With LDA, we obtain for IrPtGe2 [Pmn21] (pressurized to 9 GPa) a density of states within about 0.2 eV of the Fermi level of 0.147 states/eV per atom.
With PBEsol, we obtain for TiWN [P3m1] a density of states within about 0.2 eV of the Fermi level of 0.402 states/eV per atom, a mean Fermi velocity of 5.431 10⁵ m/s, a shear modulus (Hill average) of 143.7 GPa, a Young's modulus (Hill average) of 366.9 GPa, an elastic constant C11 of 489.9 GPa and an elastic constant C12 of 128.2 GPa.
Calculations on HfSnP2Cl2 [Pm] with PBEsol yield a density of states within about 0.2 eV of the Fermi level of 0.418 states/eV per atom.
With SCAN, we obtain for delta-TiH2 a density of states within about 0.2 eV of the Fermi level of 0.543 states/eV per atom and a mean Fermi velocity of 2.001 10⁵ m/s.
Calculations on InSb [Pmmn] (under uniaxial strain of -3% in the [010] direction) with WC yield a density of states within about 0.2 eV of the Fermi level of 0.411 states/eV per atom.
With r2SCAN, we obtain for Ru2Co [P-3m1] a density of states within about 0.2 eV of the Fermi level of 0.937 states/eV per atom, a spin polarisation near the Fermi level of -11.33 % and a largest spin moment on one atom of 1.795 μB.
Calculations on Ca3Hf3Al2C2 [P-4m2] (under uniaxial strain of +1% in the [110] direction) with RPBE yield a density of states within about 0.2 eV of the Fermi level of 0.341 states/eV per atom, an energy relative to the unstrained cell of 0.944 meV/atom and a uniaxial stress, positive in tension of 1.537 GPa.
With PBEsol, we obtain for Ni4GeSi3 [R3] (-1.5% biaxial strain in the (11-20) plane, other dimensions held) a density of states within about 0.2 eV of the Fermi level of 0.323 states/eV per atom, an energy relative to the unstrained cell of 6.984 meV/atom and a mean in-plane stress, positive in tension of -6.716 GPa.
With LDA, we obtain for Zn3BiPAs2 [P-6m2] a density of states within about 0.2 eV of the Fermi level of 0.156 states/eV per atom.
With PBE, we obtain for NaScMn4As4 [C2/m] a density of states within about 0.2 eV of the Fermi level of 0.572 states/eV per atom, a spin polarisation near the Fermi level of -14.14 % and a largest spin moment on one atom of 1.974 μB.
Calculations on ordered Hf0.25Ti0.75N [C2/m] with revTPSS yield a density of states within about 0.2 eV of the Fermi level of 0.412 states/eV per atom.
Calculations on TaVN2 [P4/mmm] (pressurized to 10 GPa) with r²SCAN+rVV10 yield a density of states within about 0.2 eV of the Fermi level of 0.672 states/eV per atom and a mean Fermi velocity of 5.024 10⁵ m/s.
With revTPSS, we obtain for HfZrSe2Te2 [P2/m] (under uniaxial strain of -2.4% in the [001] direction) a density of states within about 0.2 eV of the Fermi level of 0.159 states/eV per atom.
Calculations on SnTe [P63/mmc] (started as NiAs type) with AM05 yield a density of states within about 0.2 eV of the Fermi level of 0.175 states/eV per atom and a mean Fermi velocity of 5.848 10⁵ m/s.
With PBE, we obtain for Ga [Cmce] (+1% biaxial strain parallel to (100), zero out-of-plane strain) a density of states within about 0.2 eV of the Fermi level of 0.228 states/eV per atom and a mean Fermi velocity of 7.442 10⁵ m/s.
With PBE, we obtain for ScSbGe2Te2 [P4mm] (biaxial ε_∥ = +1%, (001) plane) (remark: doubtful) a density of states within about 0.2 eV of the Fermi level of 0.503 states/eV per atom.
With PBE, we obtain for HfWO4 [Cmmm] a density of states within about 0.2 eV of the Fermi level of 0.763 states/eV per atom.
Calculations on Ta4GeAlC2 [P-6m2] with PBE yield a density of states within about 0.2 eV of the Fermi level of 0.390 states/eV per atom.
With PBE, we obtain for IrRuNi2Si4 [Pm] a density of states within about 0.2 eV of the Fermi level of 0.395 states/eV per atom.
Calculations on L12 TaIr3 [Pm-3m] with PBEsol yield a density of states within about 0.2 eV of the Fermi level of 0.361 states/eV per atom and a mean Fermi velocity of 6.129 10⁵ m/s.
With PBE, we obtain for HfMoN2 [P-6m2] (biaxial ε_∥ = +2%, (0001) plane) a density of states within about 0.2 eV of the Fermi level of 0.656 states/eV per atom, an energy relative to the unstrained cell of 12.52 meV/atom and a mean in-plane stress, positive in tension of 9.327 GPa.
Calculations on alpha-Ta2C [P-3m1] (+2% biaxial strain in the (0001) plane) with PBE yield a density of states within about 0.2 eV of the Fermi level of 0.255 states/eV per atom, a mean Fermi velocity of 4.098 10⁵ m/s, an energy relative to the unstrained cell of 18.79 meV/atom and a mean in-plane stress, positive in tension of 10.41 GPa.
In experiments on unstrained Ba2CoWO6 (cubic double perovskite, rock-salt ordered, Fm-3m), the ordered moment is 2 μB (powder, for Co, 2 K, neutron diffraction). With PBEsol, we obtain for double perovskite Ba2CoWO6 (biaxial ε_∥ = +0.75%, (001) plane) a density of states within about 0.2 eV of the Fermi level of 0.461 states/eV per atom, a spin polarisation near the Fermi level of -99.92 %, a largest spin moment on one atom of 2.588 μB, an energy relative to the unstrained cell of 0.612 meV/atom and a mean in-plane stress, positive in tension of 1.233 GPa.
Calculations on CdPbSb2 [P-4m2] (at 2 GPa) with AM05 (remark: doubtful) yield a density of states within about 0.2 eV of the Fermi level of 0.165 states/eV per atom.
With PBEsol, we obtain for Ru2IrNi2Al5 [P4mm] (+2.25% biaxial strain parallel to (001), zero out-of-plane strain) a density of states within about 0.2 eV of the Fermi level of 0.468 states/eV per atom, an energy relative to the unstrained cell of 17.30 meV/atom and a mean in-plane stress, positive in tension of 9.412 GPa.
Calculations on TaNiAgZn [P4mm] (pressurized to 8 GPa) with revPBE yield a density of states within about 0.2 eV of the Fermi level of 0.722 states/eV per atom.
With LDA (VWN), we obtain for TiWGe [P-62m] a density of states within about 0.2 eV of the Fermi level of 0.898 states/eV per atom.
With PBE+SOC, we obtain for TiMoN2 [P-3m1] (using the ZrMoN2 cell parameters) (remark: doubtful) a density of states within about 0.2 eV of the Fermi level of 0.334 states/eV per atom.
With PBE, we obtain for KYAg8 [C2/m] (biaxial ε_∥ = -1.5%, (001) plane) a density of states within about 0.2 eV of the Fermi level of 0.350 states/eV per atom and a mean in-plane stress, positive in tension of -0.411 GPa.
Calculations on fluorite-type NiSi2 with LDA yield a density of states within about 0.2 eV of the Fermi level of 0.283 states/eV per atom, a mean Fermi velocity of 6.786 10⁵ m/s, a shear modulus (Hill average) of 56.37 GPa, a Young's modulus (Hill average) of 151.4 GPa, an elastic constant C11 of 206.5 GPa and an elastic constant C12 of 138.1 GPa.
With LDA, we obtain for AlZrCN [P4/mmm] (biaxial ε_∥ = -0.75%, (001) plane) a density of states within about 0.2 eV of the Fermi level of 0.247 states/eV per atom.
Calculations on Ti2PtNiSi4 [Pm] (biaxial ε_∥ = +1.6%, (001) plane) with PW91 yield a density of states within about 0.2 eV of the Fermi level of 0.382 states/eV per atom.